Simulation summary

| compound | space group | case | functional | mean atomic volume [Å³ per atom] | experimental value |
|---|---|---|---|---|---|
| CsSb2F7 | C2 | no spin | r2SCAN | 20.0 | CsSb2F7 (C2/c): volume = 18.57 Å³/atom (diffraction) |